{"formula": "VMo3S6Se2", "sg": "Pm", "xc": "GFN1-xTB (tight binding)", "remark": "doubtful: it relaxed to a cell whose proportions differ from the given one's by over 8%", "near-Fermi-level density of states (DOS, window half-width ≈ 0.4 eV) [states/eV per atom]": 0.473, "Hill-averaged shear modulus G_H [GPa]": 19.00, "Young's modulus (Voigt–Reuss–Hill average) [GPa]": 50.31, "ν_VRH": 0.324}
{"formula": "monoclinic NbTiSi4", "sg": "C2/m, monoclinic", "case": "+1.5% (001) biaxial strain", "xc": "r2SCAN meta-GGA", "near-Fermi-level density of states (DOS, window half-width ≈ 0.4 eV) [states/eV per atom]": 0.391, "energy difference ΔE with respect to the unstrained lattice [meV atom⁻¹]": 4.837, "mean in-plane normal stress in the tension-positive convention [GPa]": 3.586}
{"formula": "orthorhombic WRuIr2O8", "sg": "Cmmm, orthorhombic", "xc": "DFT (PBE)", "near-Fermi-level density of states (DOS, window half-width ≈ 0.4 eV) [states/eV per atom]": 0.399, "Hill-averaged shear modulus G_H [GPa]": 89.71, "Young's modulus (Voigt–Reuss–Hill average) [GPa]": 241.4, "ν_VRH": 0.345, "longitudinal wave speed c_L in a polycrystal [km s⁻¹]": 6.189, "shear sound speed (polycrystalline) [km s⁻¹]": 3.009}
{"formula": "orthorhombic AuNiSe2", "sg": "Amm2, orthorhombic", "case": "3 GPa", "xc": "DFT (PBE)", "near-Fermi-level density of states (DOS, window half-width ≈ 0.4 eV) [states/eV per atom]": 0.777}
{"formula": "hexagonal MnFeGe2", "sg": "P6/mmm, hexagonal", "case": "+1% (0001) biaxial strain, out-of-plane dimension fixed", "xc": "DFT-LDA", "near-Fermi-level density of states (DOS, window half-width ≈ 0.4 eV) [states/eV per atom]": 0.941, "spin polarization ratio near the Fermi energy [%]": -14.77, "highest spin magnetic moment among all atomic sites [Bohr magnetons]": 1.453, "energy difference ΔE with respect to the unstrained lattice [meV atom⁻¹]": 3.694, "mean in-plane normal stress in the tension-positive convention [GPa]": 4.201}
{"formula": "monoclinic ZrMoPt4Si6", "sg": "Pm, monoclinic", "case": "+1.5% uniaxial deformation along [001]", "xc": "WC", "near-Fermi-level density of states (DOS, window half-width ≈ 0.4 eV) [states/eV per atom]": 0.287}
{"formula": "rhombohedral Mo2Si5C7", "sg": "R3m, rhombohedral", "xc": "rSCAN", "near-Fermi-level density of states (DOS, window half-width ≈ 0.4 eV) [states/eV per atom]": 0.254}
{"formula": "trigonal W2SnReS8", "sg": "P3m1, trigonal", "xc": "DFT-LDA", "near-Fermi-level density of states (DOS, window half-width ≈ 0.4 eV) [states/eV per atom]": 0.282}
{"formula": "CrN", "sg": "I4/mmm", "case": "+2% uniaxial strain along [001]", "xc": "DFT (PBEsol)", "remark": "doubtful", "near-Fermi-level density of states (DOS, window half-width ≈ 0.4 eV) [states/eV per atom]": 0.644}
{"formula": "B2 MnAu", "xc": "DFT (PBE)", "near-Fermi-level density of states (DOS, window half-width ≈ 0.4 eV) [states/eV per atom]": 0.593, "highest spin magnetic moment among all atomic sites [Bohr magnetons]": 3.880, "measured": "MnAu (distorted CsCl type, P4/mmm): ordered moment 3.5 μB (for Mn)"}
{"formula": "trigonal TaW3S7Se", "sg": "P3m1, trigonal", "case": "[1-100]–[0001] shear strain: +1.5%", "xc": "GFN1-xTB (tight binding)", "near-Fermi-level density of states (DOS, window half-width ≈ 0.4 eV) [states/eV per atom]": 0.233, "energy difference ΔE with respect to the unstrained lattice [meV atom⁻¹]": 0.081, "shear stress component [GPa]": 0.113}
{"formula": "orthorhombic Mg3Mn4O7", "sg": "Immm, orthorhombic", "case": "-1.2% (100) biaxial strain", "xc": "DFT (PBEsol)", "near-Fermi-level density of states (DOS, window half-width ≈ 0.4 eV) [states/eV per atom]": 0.288, "spin polarization ratio near the Fermi energy [%]": 11.74, "highest spin magnetic moment among all atomic sites [Bohr magnetons]": 4.179, "energy difference ΔE with respect to the unstrained lattice [meV atom⁻¹]": 2.876, "mean in-plane normal stress in the tension-positive convention [GPa]": -3.503}
{"formula": "tetragonal vanadium monoxide (VO)", "sg": "I-4m2, tetragonal", "xc": "r2SCAN+rVV10", "near-Fermi-level density of states (DOS, window half-width ≈ 0.4 eV) [states/eV per atom]": 0.788}
{"formula": "orthorhombic ZrTa7Si8", "sg": "Amm2, orthorhombic", "xc": "DFT (PBE)", "near-Fermi-level density of states (DOS, window half-width ≈ 0.4 eV) [states/eV per atom]": 0.395}
{"formula": "HfFe6Si6", "sg": "P6/mmm", "xc": "DFT (PBEsol)", "remark": "not the ground state", "near-Fermi-level density of states (DOS, window half-width ≈ 0.4 eV) [states/eV per atom]": 0.863, "spin polarization ratio near the Fermi energy [%]": -42.75, "highest spin magnetic moment among all atomic sites [Bohr magnetons]": 1.227}
{"formula": "orthorhombic chromium diantimonide (CrSb2)", "sg": "Fdd2, orthorhombic", "case": "+3% (010) biaxial strain", "xc": "r2SCAN meta-GGA", "near-Fermi-level density of states (DOS, window half-width ≈ 0.4 eV) [states/eV per atom]": 0.289, "highest spin magnetic moment among all atomic sites [Bohr magnetons]": 3.221, "measured": "unstrained CrSb2 (marcasite, Pnnm): ordered moment 1.94 μB (for Cr, neutron diffraction)"}
{"formula": "monoclinic ordered Ta0.25Nb0.75Te2", "sg": "P2/m, monoclinic", "xc": "PBE+D3(BJ)", "near-Fermi-level density of states (DOS, window half-width ≈ 0.4 eV) [states/eV per atom]": 0.647}
{"formula": "monoclinic WTiRu2O8", "sg": "P2/m, monoclinic", "xc": "DFT (PBE)", "near-Fermi-level density of states (DOS, window half-width ≈ 0.4 eV) [states/eV per atom]": 0.559}
{"formula": "TiMo2N3", "sg": "P-3m1", "xc": "BLYP", "near-Fermi-level density of states (DOS, window half-width ≈ 0.4 eV) [states/eV per atom]": 0.411}
{"formula": "trigonal Nb6CN2", "sg": "P-31m, trigonal", "case": "P-31m-type order, 67% pairs of dissimilar atoms", "xc": "DFT (PBEsol)", "near-Fermi-level density of states (DOS, window half-width ≈ 0.4 eV) [states/eV per atom]": 0.373, "ΔE relative to the P312 configuration [meV atom⁻¹]": 15.04}
{"formula": "NbTiReWS8", "sg": "Pmm2", "xc": "DFT-LDA", "near-Fermi-level density of states (DOS, window half-width ≈ 0.4 eV) [states/eV per atom]": 0.475}
{"formula": "trigonal TiNbAlC", "sg": "P-3m1, trigonal", "xc": "SCAN", "near-Fermi-level density of states (DOS, window half-width ≈ 0.4 eV) [states/eV per atom]": 0.318}
{"formula": "orthorhombic Ag3Cu4Al5", "sg": "Cmm2, orthorhombic", "case": "20 GPa", "xc": "WC", "near-Fermi-level density of states (DOS, window half-width ≈ 0.4 eV) [states/eV per atom]": 0.266}
{"formula": "hexagonal TaNbTiN3", "sg": "P-62m, hexagonal", "xc": "rSCAN", "near-Fermi-level density of states (DOS, window half-width ≈ 0.4 eV) [states/eV per atom]": 0.247}